Simulation summary

- Rb2CoCrS4 (C2): r²SCAN atomic volume 27 A^3/atom
- CaSeO3 (P21/c): GGA-PBE atomic volume 15 A^3/atom
- D88 Zr₅Si₃: r²SCAN atomic volume 19 A^3/atom; vs experiment: volume = 18.71 Å³/atom (diffraction)
- FeCoF₆ (Imma, orthorhombic): r2SCAN+U atomic volume 17 A^3/atom